Relaxed structures from a DFT study of interstitial Na in Sb2S3 (Pnma)

They can include metastable forms and reference structures, such as a clean host or a free molecule. Learned potentials proposed many of the starting structures, and made any amorphous part.

A periodic cell (NaS36Sb24, charge +1), relaxed in r2SCAN+rVV10 with forces of up to 0.14 eV/Å left:
61
Lattice="0 0 -11.2231 0 -11.4668 0 -11.522 0 0" pbc="T T T"
Sb -1.915 -7.159 -10.702
Sb -9.571 -6.908 -10.458
Sb -5.772 -6.91 -10.462
S -1.938 -1.452 -10.155
S -9.575 -1.397 -10.161
S -5.824 -1.4 -10.162
S -1.92 -9.282 -9.525
S -9.595 -9.194 -9.523
S -5.763 -9.195 -9.523
Na -1.918 -4.508 -9.251
S -11.444 -6.275 -8.75
S -3.902 -6.281 -8.755
Sb -7.699 -2.541 -8.839
Sb -11.442 -2.362 -8.823
Sb -3.957 -2.363 -8.82
S -7.674 -6.243 -8.728
S -7.69 -0.519 -7.333
S -11.516 -0.437 -7.321
S -3.863 -0.433 -7.324
Sb -7.659 -8.266 -7.185
Sb -11.493 -8.241 -7.186
Sb -3.83 -8.245 -7.187
S -9.6 -3.405 -6.61
S -5.759 -3.405 -6.613
S -1.92 -3.431 -6.58
S -1.9 -7.117 -5.969
S -9.566 -7.164 -5.917
S -5.752 -7.161 -5.921
Sb -9.582 -1.157 -5.571
Sb -5.792 -1.158 -5.576
Sb -1.926 -1.179 -5.533
Sb -11.509 -4.554 -4.863
Sb -3.833 -4.56 -4.857
Sb -7.673 -4.568 -4.821
S -7.7 -10.009 -4.586
S -3.858 -10 -4.605
S -0.021 -10 -4.601
S -3.836 -2.286 -3.865
S -0.002 -2.286 -3.863
S -7.679 -2.292 -3.843
Sb -9.613 -8.922 -3.316
Sb -5.787 -8.923 -3.321
Sb -1.938 -8.936 -3.33
S -9.586 -5.199 -3.096
S -5.752 -5.202 -3.094
S -1.911 -5.196 -3.126
S -9.614 -10.964 -1.821
S -5.758 -10.961 -1.822
S -1.926 -10.988 -1.83
Sb -1.898 -3.191 -1.584
Sb -9.582 -3.203 -1.543
Sb -5.735 -3.204 -1.548
S -7.684 -8.038 -1.068
S -3.821 -8.086 -1.044
S -0.018 -8.092 -1.049
S -11.52 -4.317 -0.317
S -7.654 -4.285 -0.287
S -3.793 -4.315 -0.311
Sb -3.863 -10.385 -0.075
Sb -0.004 -10.387 -0.073
Sb -7.696 -10.274 -0.035

A periodic cell (NaS36Sb24, atomic moments summing to 0.5 μB), relaxed in r2SCAN+rVV10 with forces of up to 0.12 eV/Å left:
61
Lattice="0 0 -11.2231 0 -11.4668 0 -11.522 0 0" pbc="T T T"
Sb -1.897 -7.147 -10.743
Sb -9.588 -6.916 -10.497
Sb -5.769 -6.887 -10.462
S -5.849 -1.26 -10.303
S -1.747 -1.361 -10.207
S -9.52 -1.322 -10.195
S -1.93 -9.278 -9.552
S -5.769 -9.184 -9.559
S -9.594 -9.182 -9.535
Na -1.944 -4.455 -9.175
Sb -7.554 -2.497 -8.94
Sb -4.223 -2.455 -8.861
Sb -11.394 -2.32 -8.949
S -11.471 -6.293 -8.778
S -3.912 -6.272 -8.757
S -7.675 -6.24 -8.748
S -7.617 -0.555 -7.309
S -11.461 -0.466 -7.298
S -3.967 -0.549 -7.31
Sb -11.505 -8.255 -7.211
Sb -7.673 -8.265 -7.206
Sb -3.834 -8.244 -7.2
S -1.936 -3.473 -6.566
S -9.521 -3.469 -6.543
S -5.791 -3.508 -6.372
S -9.581 -7.161 -5.951
S -1.904 -7.114 -5.992
S -5.757 -7.156 -5.936
Sb -9.558 -1.202 -5.591
Sb -1.899 -1.225 -5.573
Sb -5.759 -1.195 -5.496
Sb -11.507 -4.584 -4.799
Sb -7.671 -4.579 -4.779
Sb -3.818 -4.586 -4.771
S -7.704 -9.996 -4.61
S -3.863 -9.997 -4.626
S -0.03 -9.998 -4.623
S -0.01 -2.276 -3.893
S -3.78 -2.299 -3.807
S -7.715 -2.342 -3.704
Sb -5.79 -8.904 -3.363
Sb -9.622 -8.924 -3.337
Sb -1.94 -8.928 -3.347
S -9.648 -5.215 -3.017
S -5.711 -5.236 -3.023
S -1.864 -5.191 -3.042
S -9.627 -10.965 -1.858
S -1.934 -10.982 -1.856
S -5.77 -10.938 -1.86
Sb -5.727 -3.184 -1.59
Sb -9.589 -3.186 -1.544
Sb -1.866 -3.155 -1.483
S -3.83 -8.078 -1.066
S -0.024 -8.073 -1.075
S -7.704 -8.014 -1.103
S -3.788 -4.278 -0.278
S -7.648 -4.239 -0.291
S -0.005 -4.307 -0.237
Sb -3.909 -10.369 -0.089
Sb -0.065 -10.431 -0.092
Sb -7.738 -10.252 -0.082

A periodic cell (NaS36Sb24, charge +1), relaxed in r2SCAN+rVV10 with forces of up to 0.19 eV/Å left:
61
Lattice="0 0 -11.2231 0 -11.4668 0 -11.522 0 0" pbc="T T T"
Sb -9.595 -7.185 -10.734
Sb -5.734 -6.927 -10.469
Sb -1.935 -6.915 -10.473
S -9.648 -1.503 -10.174
S -5.76 -1.415 -10.195
S -2.005 -1.42 -10.182
S -9.61 -9.293 -9.53
S -5.762 -9.211 -9.533
S -1.94 -9.198 -9.533
Na -9.611 -4.519 -9.336
Sb -3.885 -2.555 -8.874
S -7.617 -6.303 -8.761
S -0.069 -6.28 -8.789
Sb -7.62 -2.375 -8.836
Sb -0.153 -2.393 -8.818
S -3.841 -6.257 -8.738
S -3.883 -0.53 -7.367
S -7.706 -0.445 -7.346
S -0.048 -0.448 -7.344
Sb -7.663 -8.264 -7.199
Sb -3.83 -8.278 -7.194
Sb -11.52 -8.245 -7.214
S -9.618 -3.443 -6.604
S -5.788 -3.418 -6.632
S -1.956 -3.409 -6.639
S -9.593 -7.138 -5.978
S -5.74 -7.179 -5.927
S -1.923 -7.176 -5.932
Sb -9.655 -1.191 -5.553
Sb -5.786 -1.165 -5.601
Sb -1.998 -1.162 -5.6
Sb -7.697 -4.576 -4.907
Sb -0.03 -4.576 -4.895
Sb -3.87 -4.584 -4.844
S -7.721 -10.03 -4.618
S -3.881 -10.032 -4.597
S -0.038 -10.031 -4.625
S -7.714 -2.312 -3.891
S -3.871 -2.3 -3.877
S -0.028 -2.305 -3.896
Sb -9.639 -8.969 -3.352
Sb -1.963 -8.951 -3.334
Sb -5.795 -8.945 -3.338
S -9.625 -5.22 -3.166
S -5.77 -5.215 -3.129
S -1.938 -5.212 -3.127
S -9.621 -11.015 -1.84
S -5.792 -10.983 -1.833
S -1.925 -10.985 -1.832
Sb -9.603 -3.214 -1.64
Sb -5.769 -3.222 -1.568
Sb -1.919 -3.221 -1.569
S -7.705 -8.113 -1.067
S -3.864 -8.056 -1.087
S 0.001 -8.109 -1.059
S -11.495 -4.339 -0.355
S -7.711 -4.342 -0.353
S -3.841 -4.304 -0.317
Sb -7.687 -10.41 -0.086
Sb -0.027 -10.407 -0.085
Sb -3.86 -10.286 -0.049

A periodic cell (NaS36Sb24, charge -1), relaxed in r2SCAN+rVV10:
61
Lattice="0 0 -11.2231 0 -11.4668 0 -11.522 0 0" pbc="T T T"
Sb -9.519 -6.996 -10.682
Sb -1.808 -6.985 -10.722
S -2.524 -1.376 -10.466
S -9.082 -1.34 -10.463
Sb -5.673 -6.93 -10.423
S -5.81 -1.583 -10.1
S -1.855 -9.254 -9.665
S -9.559 -9.273 -9.642
Sb -0.038 -1.268 -9.499
S -5.702 -9.173 -9.419
S -11.441 -6.525 -8.889
Sb -7.72 -2.659 -8.935
Sb -3.92 -2.65 -8.922
S -7.663 -6.284 -8.772
S -3.753 -6.266 -8.768
Na -0.21 -3.998 -8.527
S -7.747 -0.637 -7.352
S -3.88 -0.633 -7.35
Sb -7.617 -8.3 -7.276
Sb -3.773 -8.281 -7.278
S -0.086 -0.241 -7.214
Sb -11.464 -8.37 -7.099
S -9.715 -3.475 -6.581
S -5.788 -3.512 -6.555
S -1.94 -3.472 -6.499
S -9.55 -7.171 -5.977
S -5.694 -7.219 -5.996
S -1.832 -7.143 -5.98
Sb -9.666 -1.219 -5.593
Sb -5.854 -1.231 -5.609
Sb -2.034 -1.2 -5.56
Sb -7.753 -4.603 -4.865
Sb -3.888 -4.616 -4.82
Sb -0.054 -4.588 -4.758
S -7.683 -10.031 -4.675
S -3.8 -10.026 -4.666
S -11.492 -9.977 -4.539
S -7.749 -2.329 -3.886
S -3.896 -2.341 -3.825
S -0.037 -2.323 -3.76
Sb -5.739 -9.009 -3.383
Sb -9.534 -8.912 -3.301
Sb -1.923 -8.911 -3.296
S -9.604 -5.244 -3.072
S -5.819 -5.241 -3.113
S -1.971 -5.246 -3.048
S -5.718 -11.065 -1.938
S -9.486 -10.994 -1.879
S -1.943 -10.989 -1.858
Sb -1.974 -3.18 -1.565
Sb -5.792 -3.257 -1.534
Sb -9.585 -3.208 -1.548
S -11.484 -7.782 -1.23
S -7.595 -8.032 -1.122
S -3.828 -8.017 -1.137
S -7.683 -4.406 -0.302
S -3.89 -4.383 -0.325
Sb -7.653 -10.353 -0.152
Sb -3.809 -10.34 -0.151
S -0.017 -4.176 -0.233
Sb -11.484 -10.268 -0.044

A periodic cell (NaS36Sb24, charge -1), relaxed in r2SCAN+rVV10:
61
Lattice="0 0 -11.2231 0 -11.4668 0 -11.522 0 0" pbc="T T T"
Sb -0.144 -10.487 -11.123
Sb -7.788 -10.329 -11.137
Sb -3.985 -10.198 -10.931
Sb -9.623 -7.007 -10.418
Sb -1.816 -6.968 -10.375
S -1.685 -1.396 -10.369
S -9.588 -1.477 -10.254
S -5.819 -1.554 -10.175
Sb -5.632 -5.788 -9.616
S -9.475 -9.176 -9.316
S -1.918 -9.219 -9.345
S -5.632 -9.079 -9.224
Sb -4.22 -3.184 -9.213
Sb -0.008 -2.592 -9.102
Sb -7.749 -2.559 -8.937
S -11.468 -6.33 -8.629
S -3.622 -6.209 -8.241
S -7.67 -6.015 -8.226
S -11.475 -0.588 -7.461
S -7.694 -0.529 -7.439
S -3.771 -0.538 -7.414
Sb -3.904 -8.524 -7.228
Sb -7.601 -8.302 -7.126
Sb -11.469 -8.365 -6.976
S -5.735 -3.378 -6.694
S -9.566 -3.473 -6.61
S -1.829 -3.464 -6.625
S -9.527 -7.262 -5.785
S -1.785 -7.295 -5.766
Sb -5.613 -1.084 -5.784
Sb -1.941 -1.134 -5.757
S -5.659 -7.409 -5.748
Sb -9.627 -1.174 -5.697
Sb -7.736 -4.553 -4.981
Sb -3.726 -4.53 -5.005
Sb -0.049 -4.607 -4.9
S -11.49 -10.165 -4.514
S -7.688 -10.146 -4.464
S -3.779 -10.147 -4.389
S -3.793 -2.257 -3.995
S -11.447 -2.351 -3.858
S -7.669 -2.342 -3.846
S -5.666 -5.062 -3.273
Sb -5.745 -9.093 -3.224
Sb -9.582 -9.033 -3.202
Sb -1.877 -8.979 -3.189
S -9.537 -5.292 -3.161
S -1.925 -5.167 -3.145
Sb -9.553 -3.231 -1.772
Sb -5.791 -3.044 -1.793
S -1.845 -10.992 -1.657
S -9.623 -11.052 -1.646
S -5.767 -11.008 -1.595
Sb -1.766 -3.077 -1.615
Na -5.767 -6.55 -1.177
S -7.833 -8.151 -1.011
S -3.657 -8.125 -0.986
S -11.482 -7.985 -0.776
S -7.569 -4.282 -0.456
S -11.479 -4.346 -0.398
S -3.754 -4.214 -0.416

A periodic cell (NaS36Sb24, charge +1), relaxed in r2SCAN+rVV10 with forces of up to 0.18 eV/Å left:
61
Lattice="0 0 -11.2231 0 -11.4668 0 -11.522 0 0" pbc="T T T"
Sb -7.697 -10.358 -11.147
Sb -11.509 -10.346 -11.079
Sb -3.792 -10.342 -11.136
Sb -9.585 -6.978 -10.365
Sb -1.867 -6.969 -10.362
S -9.581 -1.491 -10.242
S -5.754 -1.475 -10.202
S -1.921 -1.49 -10.24
Sb -5.722 -6.92 -9.845
S -1.899 -9.22 -9.355
S -9.556 -9.223 -9.35
S -5.728 -9.256 -9.202
Sb -11.509 -2.561 -8.955
Sb -7.678 -2.569 -8.936
Sb -3.818 -2.564 -8.933
S -11.488 -6.311 -8.599
S -7.664 -6.289 -8.407
S -3.78 -6.286 -8.412
S -11.504 -0.512 -7.496
S -7.668 -0.53 -7.45
S -3.809 -0.528 -7.45
Sb -11.476 -8.34 -7.062
Sb -7.661 -8.406 -6.956
Sb -3.761 -8.405 -6.953
S -9.607 -3.403 -6.703
S -5.727 -3.403 -6.714
S -1.852 -3.402 -6.705
S -9.579 -7.254 -5.766
S -1.837 -7.248 -5.765
S -5.702 -7.317 -5.728
Sb -9.599 -1.14 -5.695
Sb -5.738 -1.149 -5.704
Sb -1.873 -1.138 -5.693
Sb -7.699 -4.487 -5.026
Sb -3.747 -4.482 -5.018
Sb -11.48 -4.558 -4.881
S -7.7 -10.12 -4.453
S -3.804 -10.118 -4.452
S -11.513 -10.117 -4.441
S -7.705 -2.232 -4.004
S -3.759 -2.229 -3.997
S -11.492 -2.28 -3.925
S -5.725 -4.891 -3.363
Sb -5.751 -9.069 -3.239
Sb -9.604 -8.98 -3.166
Sb -1.887 -8.979 -3.171
S -9.543 -5.203 -3.184
S -1.9 -5.199 -3.184
S -5.733 -11.015 -1.663
S -9.604 -11.007 -1.644
S -1.875 -10.999 -1.638
Sb -9.553 -3.217 -1.632
Sb -1.872 -3.216 -1.633
Sb -5.715 -3.007 -1.595
Na -5.748 -6.433 -1.416
S -7.761 -8.116 -0.911
S -3.712 -8.104 -0.905
S -11.489 -8.03 -0.825
S -11.466 -4.342 -0.377
S -7.558 -4.307 -0.416
S -3.863 -4.304 -0.418

A periodic cell (NaS36Sb24, charge +1), relaxed in r2SCAN+rVV10:
61
Lattice="0 0 -11.2231 0 -11.4668 0 -11.522 0 0" pbc="T T T"
Sb -3.828 -10.332 -11.132
Sb -0.016 -10.339 -11.149
Sb -7.679 -10.48 -11.047
Sb -1.922 -6.951 -10.412
Sb -9.608 -6.97 -10.308
Sb -5.757 -6.967 -10.309
S -5.809 -1.55 -10.222
S -9.643 -1.548 -10.223
S -1.962 -1.496 -10.223
S -1.932 -9.213 -9.422
S -9.643 -9.239 -9.34
S -5.738 -9.244 -9.35
Sb -3.867 -2.594 -8.954
Sb -0.054 -2.595 -8.955
Sb -7.723 -2.601 -8.893
S -7.683 -6.274 -8.605
S -3.829 -6.283 -8.625
S -0.027 -6.284 -8.626
S -7.719 -0.541 -7.467
S -3.891 -0.54 -7.47
S -0.018 -0.543 -7.469
Sb -11.516 -8.308 -7.09
Sb -7.671 -8.319 -7.077
Sb -3.831 -8.302 -7.081
S -9.612 -3.419 -6.688
S -5.802 -3.417 -6.692
S -1.945 -3.389 -6.702
S -9.59 -7.214 -5.838
S -5.756 -7.209 -5.83
S -1.912 -7.214 -5.82
Sb -9.664 -1.129 -5.69
Sb -5.791 -1.13 -5.698
Sb -1.965 -1.129 -5.696
Sb -7.706 -4.417 -5.09
Sb -3.796 -4.533 -4.95
Sb -0.085 -4.534 -4.955
S -7.718 -10.126 -4.529
S -3.878 -10.071 -4.459
S -0.024 -10.063 -4.466
S -3.845 -2.252 -3.983
S -0.05 -2.254 -3.982
S -7.708 -2.242 -3.96
Sb -9.633 -9.069 -3.211
Sb -5.794 -9.082 -3.207
S -1.936 -5.191 -3.181
S -9.753 -5.097 -3.23
S -5.636 -5.098 -3.225
Sb -1.952 -8.942 -3.148
Na -7.699 -6.412 -2.432
S -9.591 -11.031 -1.658
S -5.803 -11.041 -1.652
S -1.93 -10.988 -1.689
Sb -9.643 -3.172 -1.601
Sb -5.727 -3.173 -1.599
Sb -1.923 -3.212 -1.589
S -3.861 -8.085 -0.946
S -0.001 -8.082 -0.942
S -7.692 -8.211 -0.711
S -7.682 -4.385 -0.465
S -0.011 -4.338 -0.35
S -3.828 -4.334 -0.348

A periodic cell (NaS36Sb24, charge +1), relaxed in r2SCAN+rVV10:
61
Lattice="0 0 -11.2231 0 -11.4668 0 -11.522 0 0" pbc="T T T"
Sb -11.497 -10.301 -11.103
Sb -3.785 -10.301 -11.094
Sb -7.629 -10.43 -10.998
Sb -1.882 -6.919 -10.374
Sb -9.573 -6.938 -10.281
Sb -5.734 -6.936 -10.294
S -9.619 -1.482 -10.204
S -5.8 -1.486 -10.205
S -1.945 -1.436 -10.199
S -1.897 -9.176 -9.372
S -9.604 -9.199 -9.299
S -5.702 -9.206 -9.315
Sb -7.703 -2.55 -8.877
Sb -3.855 -2.545 -8.941
Sb -0.031 -2.543 -8.941
S -11.511 -6.25 -8.589
S -3.799 -6.253 -8.595
S -7.649 -6.245 -8.576
S -3.879 -0.491 -7.454
S -7.704 -0.495 -7.448
S -0.006 -0.491 -7.45
Sb -11.481 -8.269 -7.054
Sb -3.796 -8.262 -7.054
Sb -7.636 -8.282 -7.042
S -9.598 -3.37 -6.672
S -5.787 -3.371 -6.678
S -1.935 -3.349 -6.693
S -9.551 -7.182 -5.797
S -5.72 -7.182 -5.788
S -1.879 -7.185 -5.776
Sb -9.665 -1.085 -5.675
Sb -5.778 -1.087 -5.686
Sb -1.96 -1.093 -5.673
Sb -7.702 -4.363 -5.059
Sb -3.792 -4.491 -4.93
Sb -0.082 -4.485 -4.944
S -7.679 -10.116 -4.5
S -11.511 -10.057 -4.441
S -3.842 -10.061 -4.419
S -3.834 -2.208 -3.965
S -0.039 -2.202 -3.975
S -7.692 -2.187 -3.934
Sb -9.597 -9.074 -3.18
Sb -5.758 -9.062 -3.171
S -5.638 -5.052 -3.202
S -1.923 -5.132 -3.163
S -9.737 -5.024 -3.218
Sb -1.917 -8.926 -3.116
Na -7.714 -6.425 -2.492
S -9.558 -11.013 -1.61
S -5.764 -11.017 -1.608
S -1.89 -10.962 -1.647
Sb -9.622 -3.104 -1.584
Sb -5.729 -3.12 -1.598
Sb -1.912 -3.149 -1.569
S -3.819 -8.055 -0.913
S -11.484 -8.048 -0.901
S -7.651 -8.159 -0.676
S -7.673 -4.332 -0.454
S -11.516 -4.272 -0.334
S -3.814 -4.268 -0.333

A periodic cell (NaS36Sb24, atomic moments summing to 0.5 μB), relaxed in r2SCAN+rVV10 with forces of up to 0.11 eV/Å left:
61
Lattice="0 0 -11.2231 0 -11.4668 0 -11.522 0 0" pbc="T T T"
Sb -7.504 -10.316 -11.167
Sb -3.734 -10.281 -11.149
Sb -1.884 -6.924 -10.459
Sb -5.735 -6.88 -10.445
S -5.809 -1.45 -10.364
S -9.629 -1.483 -10.31
S -1.933 -1.478 -10.341
Sb -9.549 -6.902 -9.962
S -1.825 -9.175 -9.461
S -5.674 -9.187 -9.426
S -9.521 -9.221 -9.283
Sb -7.649 -2.612 -9.071
Sb -3.857 -2.519 -9.001
Sb -0.062 -2.544 -8.962
S -3.735 -6.24 -8.675
S -11.47 -6.254 -8.507
S -7.572 -6.275 -8.518
S -7.683 -0.499 -7.6
S -0.027 -0.455 -7.599
S -3.895 -0.44 -7.64
Sb -3.737 -8.271 -7.165
Sb -7.542 -8.398 -7.057
Sb -11.448 -8.362 -7.027
S -2.003 -3.316 -6.879
S -5.736 -3.357 -6.79
S -9.615 -3.348 -6.843
S -5.63 -7.208 -5.871
S -9.483 -7.27 -5.837
S -1.836 -7.203 -5.843
Sb -9.608 -1.085 -5.842
Sb -5.797 -1.08 -5.815
Sb -1.978 -1.072 -5.811
Sb -7.714 -4.399 -5.054
Sb -0.09 -4.432 -5.1
Sb -3.905 -4.465 -4.923
S -11.484 -10.052 -4.534
S -7.598 -10.07 -4.546
S -3.783 -10.045 -4.501
S -0.109 -2.127 -4.215
S -7.669 -2.115 -4.135
S -3.839 -2.174 -4.041
S -9.691 -4.725 -3.439
Sb -9.54 -9.008 -3.322
S -5.815 -5.131 -3.257
S -1.887 -5.118 -3.269
Sb -5.689 -8.924 -3.246
Sb -1.88 -8.899 -3.233
S -9.489 -10.949 -1.743
S -5.663 -10.944 -1.717
S -1.841 -10.943 -1.735
Sb -1.837 -3.162 -1.635
Na -9.345 -6.277 -1.527
Sb -5.77 -3.214 -1.542
Sb -9.816 -2.746 -1.502
S -11.473 -8.037 -0.996
S -7.48 -8.056 -0.935
S -3.742 -7.997 -0.947
S -3.773 -4.322 -0.452
S -11.458 -4.339 -0.426
S -7.48 -4.422 -0.254
Sb -11.445 -10.304 -0.038

A periodic cell (NaS36Sb24, atomic moments summing to 0.5 μB), relaxed in r2SCAN+rVV10 with forces of up to 0.12 eV/Å left:
61
Lattice="0 0 -11.2231 0 -11.4668 0 -11.522 0 0" pbc="T T T"
Sb -3.975 -10.3 -11.152
Sb -7.758 -10.286 -11.096
Sb -9.587 -6.914 -10.418
Sb -5.76 -6.878 -10.418
S -9.647 -1.494 -10.286
S -5.749 -1.467 -10.295
S -1.915 -1.477 -10.275
Sb -1.928 -6.883 -9.884
S -9.646 -9.163 -9.412
S -5.794 -9.173 -9.402
S -1.951 -9.214 -9.247
Sb -3.91 -2.617 -9.028
Sb -7.699 -2.529 -8.952
Sb -11.501 -2.548 -8.917
S -7.716 -6.25 -8.636
S -11.515 -6.215 -8.464
S -3.901 -6.236 -8.471
S -7.666 -0.448 -7.586
S -3.85 -0.514 -7.549
S -0.019 -0.468 -7.537
Sb -7.698 -8.282 -7.12
Sb -3.881 -8.369 -7.023
Sb -11.511 -8.344 -7.006
S -1.923 -3.364 -6.762
S -9.535 -3.322 -6.826
S -5.797 -3.366 -6.748
S -1.937 -7.251 -5.796
S -9.585 -7.202 -5.816
S -5.795 -7.206 -5.83
Sb -9.569 -1.086 -5.756
Sb -5.747 -1.094 -5.771
Sb -1.933 -1.09 -5.784
Sb -11.467 -4.443 -5.045
Sb -3.826 -4.42 -5.005
Sb -7.651 -4.486 -4.885
S -7.737 -10.053 -4.468
S -3.92 -10.05 -4.5
S -0.044 -10.035 -4.495
S -11.434 -2.145 -4.146
S -3.891 -2.143 -4.067
S -7.705 -2.192 -4.002
S -1.852 -4.76 -3.394
Sb -1.981 -8.976 -3.288
Sb -9.641 -8.905 -3.205
Sb -5.835 -8.92 -3.218
S -5.734 -5.152 -3.212
S -9.632 -5.147 -3.208
S -9.639 -10.935 -1.69
S -5.828 -10.937 -1.678
S -1.985 -10.929 -1.72
Sb -9.655 -3.2 -1.567
Sb -5.729 -3.234 -1.526
Na -2.046 -6.31 -1.448
Sb -1.689 -2.759 -1.435
S -11.495 -8.042 -0.956
S -3.987 -8.05 -0.921
S -7.726 -7.995 -0.891
S -0.042 -4.36 -0.369
S -7.692 -4.338 -0.377
S -3.929 -4.382 -0.283
Sb -0.057 -10.309 0.001

A periodic cell (NaS36Sb24, charge -1), relaxed in r2SCAN+rVV10:
61
Lattice="0 0 -11.2231 0 -11.4668 0 -11.522 0 0" pbc="T T T"
Sb -9.568 -6.992 -10.681
Sb -5.743 -6.994 -10.657
Sb -1.897 -6.93 -10.407
S -10.193 -1.358 -10.43
S -5.222 -1.337 -10.414
S -1.938 -1.572 -10.054
S -9.585 -9.257 -9.622
S -5.75 -9.263 -9.61
Sb -7.705 -1.299 -9.489
S -1.902 -9.171 -9.394
S -7.66 -6.529 -8.864
Sb -0.044 -2.653 -8.887
Sb -3.844 -2.644 -8.895
S -11.466 -6.275 -8.746
S -3.852 -6.277 -8.742
Na -7.705 -4.002 -8.405
S -3.865 -0.63 -7.305
S -0.003 -0.631 -7.318
Sb -11.478 -8.284 -7.248
Sb -3.806 -8.291 -7.244
S -7.703 -0.257 -7.195
Sb -7.649 -8.369 -7.067
S -9.574 -3.472 -6.482
S -5.805 -3.473 -6.512
S -1.917 -3.507 -6.51
S -5.741 -7.157 -5.952
S -1.877 -7.216 -5.963
S -9.543 -7.145 -5.948
Sb -9.657 -1.199 -5.551
Sb -5.763 -1.204 -5.555
Sb -1.947 -1.227 -5.557
Sb -11.509 -4.602 -4.791
Sb -3.848 -4.599 -4.813
Sb -7.677 -4.588 -4.697
S -11.506 -10.035 -4.629
S -3.875 -10.028 -4.638
S -7.685 -9.974 -4.506
S -3.854 -2.324 -3.831
S -0.006 -2.327 -3.804
S -7.683 -2.32 -3.717
Sb -1.926 -9.009 -3.36
Sb -9.636 -8.909 -3.258
Sb -5.734 -8.906 -3.261
S -1.923 -5.229 -3.07
S -9.614 -5.235 -3.008
S -5.727 -5.239 -3.018
S -1.911 -11.06 -1.905
S -9.649 -10.99 -1.824
S -5.685 -10.987 -1.835
Sb -1.91 -3.251 -1.483
Sb -9.618 -3.168 -1.522
Sb -5.711 -3.187 -1.521
S -7.667 -7.781 -1.209
S -3.791 -8.022 -1.09
S -0.02 -8.016 -1.102
S -3.809 -4.39 -0.265
S -0.005 -4.381 -0.278
S -7.662 -4.152 -0.195
Sb -11.517 -10.336 -0.111
Sb -3.831 -10.342 -0.112
Sb -7.674 -10.268 -0.02

A periodic cell (NaS36Sb24, charge -1), relaxed in r2SCAN+rVV10:
61
Lattice="0 0 -11.2231 0 -11.4668 0 -11.522 0 0" pbc="T T T"
Sb -5.724 -7.13 -10.744
Sb -1.96 -6.924 -10.565
Sb -9.624 -6.87 -10.5
S -9.681 -1.189 -10.42
S -1.978 -1.167 -10.401
S -5.587 -1.319 -10.22
S -5.793 -9.27 -9.555
S -9.63 -9.171 -9.596
S -1.935 -9.185 -9.563
Na -5.846 -4.359 -9.171
Sb -3.659 -2.268 -9.069
Sb -11.216 -2.562 -8.954
S -7.764 -6.29 -8.778
S -3.829 -6.305 -8.81
S -0.013 -6.246 -8.79
Sb -8.319 -2.543 -8.828
Sb -3.837 -8.285 -7.261
Sb -0.001 -8.269 -7.257
S -11.394 -0.61 -7.277
S -7.879 -0.616 -7.285
S -3.749 -0.483 -7.281
Sb -7.683 -8.276 -7.238
S -5.768 -3.524 -6.518
S -1.824 -3.525 -6.483
S -9.597 -3.552 -6.211
S -9.605 -7.164 -5.975
S -1.916 -7.166 -6
S -5.754 -7.146 -6.024
Sb -5.72 -1.266 -5.594
Sb -1.853 -1.237 -5.599
Sb -9.593 -1.199 -5.432
Sb -3.81 -4.593 -4.78
S -7.719 -9.989 -4.651
Sb -7.651 -4.626 -4.695
Sb -0.016 -4.623 -4.704
S -3.885 -9.996 -4.64
S -0.05 -9.965 -4.632
S -3.846 -2.274 -3.88
S -7.581 -2.334 -3.721
S -0.032 -2.382 -3.63
Sb -9.639 -8.88 -3.396
Sb -1.974 -8.883 -3.356
Sb -5.782 -8.938 -3.342
S -9.551 -5.278 -2.962
S -5.663 -5.213 -2.982
S -1.98 -5.222 -2.962
S -5.79 -10.998 -1.88
S -9.624 -10.912 -1.895
S -1.949 -10.935 -1.902
Sb -9.562 -3.174 -1.596
Sb -5.698 -3.147 -1.476
Sb -1.919 -3.144 -1.492
S -7.683 -8.059 -1.098
S -3.868 -8.059 -1.099
S -0.031 -7.982 -1.138
S -7.613 -4.275 -0.274
S -11.477 -4.218 -0.255
S -3.825 -4.312 -0.179
Sb -3.857 -10.516 -0.078
Sb -7.727 -10.349 -0.115
Sb -0.039 -10.241 -0.125

A periodic cell (NaS36Sb24, charge -1), relaxed in r2SCAN+rVV10 with forces of up to 0.10 eV/Å left:
61
Lattice="0 0 -11.2231 0 -11.4668 0 -11.522 0 0" pbc="T T T"
Sb -1.863 -7.137 -10.74
Sb -9.626 -6.925 -10.551
Sb -5.772 -6.87 -10.487
S -9.631 -1.179 -10.378
S -5.825 -1.187 -10.424
S -1.723 -1.299 -10.234
S -5.78 -9.174 -9.59
S -1.945 -9.275 -9.547
S -9.602 -9.183 -9.549
Na -1.984 -4.375 -9.168
Sb -11.334 -2.266 -9.061
Sb -7.36 -2.557 -8.951
S -11.497 -6.307 -8.8
S -3.913 -6.29 -8.769
S -7.683 -6.246 -8.78
Sb -4.463 -2.539 -8.831
S -7.554 -0.598 -7.292
S -4.038 -0.606 -7.287
S -11.426 -0.476 -7.287
Sb -11.512 -8.282 -7.244
Sb -7.676 -8.27 -7.24
Sb -3.838 -8.274 -7.227
S -9.503 -3.511 -6.49
S -1.924 -3.512 -6.525
S -5.771 -3.541 -6.214
S -9.585 -7.163 -5.989
S -5.755 -7.16 -5.962
S -1.909 -7.143 -6.013
Sb -1.894 -1.261 -5.586
Sb -9.542 -1.225 -5.608
Sb -5.755 -1.185 -5.44
Sb -11.493 -4.583 -4.778
Sb -7.69 -4.61 -4.7
Sb -3.81 -4.608 -4.705
S -7.72 -9.962 -4.627
S -3.865 -9.987 -4.636
S -0.033 -9.995 -4.633
S -0.003 -2.262 -3.883
S -3.738 -2.31 -3.744
S -7.719 -2.375 -3.616
Sb -5.789 -8.877 -3.387
Sb -9.644 -8.891 -3.34
Sb -1.925 -8.935 -3.323
S -5.701 -5.267 -2.967
S -9.666 -5.215 -2.959
S -1.829 -5.199 -2.99
S -1.946 -11 -1.87
S -9.627 -10.943 -1.893
S -5.783 -10.911 -1.89
Sb -5.717 -3.166 -1.589
Sb -9.592 -3.138 -1.499
Sb -1.851 -3.142 -1.46
S -3.836 -8.056 -1.091
S -0.019 -8.064 -1.089
S -7.709 -7.984 -1.127
S -3.769 -4.274 -0.268
S -7.625 -4.215 -0.262
S -11.518 -4.31 -0.18
Sb -0.055 -10.529 -0.064
Sb -3.921 -10.345 -0.103
Sb -7.746 -10.244 -0.117
